{"compound": "AlTaO4", "space_group": "Pbcn", "measured": "a = 4.473, b = 11.308, c = 4.775 Å (diffraction, on the paper's own axes), density 7.47 g/cm³ (alumotantite)", "method": "DFT-PBEsol", "lattice constant a [Å]": 4.472, "lattice constant b [Å]": 11.29, "lattice constant c [Å]": 4.763, "density [g/cm³]": 7.510, "mean distance to the nearest neighbour [Å]": 1.890, "shortest distance from Al to its first shell of neighbours [Å]": 1.878}
{"compound": "InGaTe2", "space_group": "I222", "system": "(010) biaxial strain, ε = +1%", "method": "DFT-PBEsol", "longest distance from Te to its first shell of neighbours [Å]": 2.822, "strain normal to the (010) plane [%]": -0.796}
{"compound": "elpasolite Cs2NaYF6", "space_group": "Fm-3m", "method": "hybrid DFT (HSE06)", "calculated smallest direct gap [eV]": 9.371}
{"compound": "Hf3ZrO8", "space_group": "Amm2", "system": "-1.5% biaxial strain in the (010) plane", "method": "DFT-PBEsol", "lattice constant a [Å]": 3.508, "lattice constant b [Å]": 7.207, "lattice constant c [Å]": 10.13, "density [g/cm³]": 9.787, "mean distance to the nearest neighbour [Å]": 2.061, "shortest distance from Hf to its first shell of neighbours [Å]": 2.049}
{"compound": "Ga3Al3N4P2", "space_group": "Cm", "system": "-3.6% biaxial strain in the (001) plane, other dimensions held", "method": "PET-MAD-S 1.6 (machine-learned potential)", "energy relative to the unstrained cell [meV/atom]": 38.14, "mean in-plane stress, positive in tension [GPa]": -13.47}
{"compound": "RuNb2N3", "space_group": "P-3m1", "method": "DFT (r2SCAN)", "density [g/cm³]": 8.790, "mean distance to the nearest neighbour [Å]": 2.168, "lattice constant a [Å]": 3.190, "lattice constant c [Å]": 7.049, "mean distance from the Ru site to its 6 nearest neighbours [Å]": 2.141}
{"compound": "Cd2Hg2ZnTe5", "space_group": "Imm2", "method": "Stillinger-Weber (force field)", "lowest optical phonon at the zone centre (negative if imaginary) [cm⁻¹]": 32.05}
{"compound": "HgSnSeTe", "space_group": "Ima2", "method": "SevenNet-0 (machine-learned potential)", "lowest optical phonon at the zone centre (negative if imaginary) [cm⁻¹]": 15.39}
{"compound": "SrSnBr4", "space_group": "P4/nmm", "method": "r2SCAN+rVV10", "mean electron mass [electron masses]": 0.56}
{"compound": "CdMnS2", "space_group": "R-3m", "method": "DFT-PBE", "volume [Å³ per atom]": 19}
{"compound": "CsNaGe2Br6", "space_group": "Pm", "method": "DFT-PBEsol", "volume [Å³ per atom]": 33}
{"compound": "MnTiO3-II", "system": "(0001) biaxial strain, ε = -3%", "measured": "unstrained MnTiO3 (LiNbO3 structure (MnTiO3 II), R3c): a = 5.205, c = 13.7 Å; unstrained MnTiO3 (LiNbO3 structure (MnTiO3-II), R3c): density 4.68 g/cm³", "method": "DFT (r2SCAN)", "lattice constant a [Å]": 5.019, "lattice constant c [Å]": 14.22, "density [g/cm³]": 4.841, "mean distance to the nearest neighbour [Å]": 1.897, "shortest distance from Ti to its first shell of neighbours [Å]": 1.860, "longest distance from Ti to its first shell of neighbours [Å]": 1.860}
{"compound": "In2AlP3", "space_group": "P3m1", "system": "+0.8% uniaxial strain parallel to [0001]", "method": "PET-MAD-S 1.6+D3(BJ) (machine-learned potential)", "volume [Å³ per atom]": 24}
{"compound": "Co2PtSi6", "space_group": "Immm", "method": "MACE-MPA-0 (machine-learned potential)", "bulk modulus [GPa]": 162}
{"compound": "InGaNAs", "space_group": "R3m", "system": "-3% biaxial strain in the (0001) plane, other dimensions held", "method": "MACE-MPA-0 (machine-learned potential)", "energy relative to the unstrained cell [meV/atom]": 21.29, "mean in-plane stress, positive in tension [GPa]": -6.123}
{"compound": "rhombohedral In2O3", "system": "(10-10) biaxial strain, ε = -0.5%", "measured": "unstrained In2O3 (corundum type, R-3c): a = 5.49, c = 14.52 Å; unstrained In2O3 (α, corundum, R-3c): density 7.3115 g/cm³", "method": "DFT-PBE", "lattice constant c [Å]": 14.69, "density [g/cm³]": 6.982, "mean distance to the nearest neighbour [Å]": 2.152, "shortest distance from In to its first shell of neighbours [Å]": 2.151, "longest distance from In to its first shell of neighbours [Å]": 2.293, "strain normal to the (10-10) plane [%]": 0.461}
{"compound": "ScTaO4", "space_group": "Cmc21", "system": "(100) biaxial strain, ε = -0.8%", "method": "DFT-PBE", "longest distance from O to its first shell of neighbours [Å]": 2.211, "strain normal to the (100) plane [%]": 0.507}
{"compound": "NiSi2", "space_group": "Fm-3m", "system": "(001) biaxial strain, ε = +1.2%", "method": "DFT (r2SCAN)", "density of states within about 0.2 eV of the Fermi level [states/eV per atom]": 0.282, "mean Fermi velocity [10⁵ m/s]": 7.391}
{"compound": "Pd2Co2GeSi", "space_group": "P-6m2", "system": "constrained to the Pd2Ir2GeSi lattice", "method": "DFT-PBE", "net moment [μB per atom]": 0.4}
{"compound": "CaCuOTe", "space_group": "Cmcm", "method": "DFT-PBE", "density of states within about 0.2 eV of the Fermi level [states/eV per atom]": 0.240}
{"compound": "Pb5As3H", "space_group": "P63/mcm", "method": "DFT-PBEsol", "volume [Å³ per atom]": 24}
{"compound": "SnPSe3", "space_group": "P21/c", "system": "-3% uniaxial strain parallel to [100]", "measured": "SnPSe3 (P21/c): a = 6.808, b = 7.682, c = 11.667 Å (single crystal, 293 K, single-crystal X-ray diffraction, on the paper's own axes); unstrained SnPSe3 (P21/c): density 5.056 g/cm³ (single crystal, calculated from X-ray cell)", "method": "DFT-PBE", "lattice constant a [Å]": 6.746, "lattice constant b [Å]": 7.926, "lattice constant c [Å]": 12.05, "density [g/cm³]": 4.779, "mean distance to the nearest neighbour [Å]": 2.349, "shortest distance from P to its first shell of neighbours [Å]": 2.199}
{"compound": "TiSnN2", "space_group": "R-3m", "system": "at 7.5 GPa", "method": "DFT-PBE", "volume [Å³ per atom]": 12}
{"compound": "Pt2PdNiSi4", "space_group": "Pm", "system": "P = 5 GPa", "method": "DFT-PBE", "longest distance from Pt to its first shell of neighbours [Å]": 2.874, "change in volume [%]": -2.770}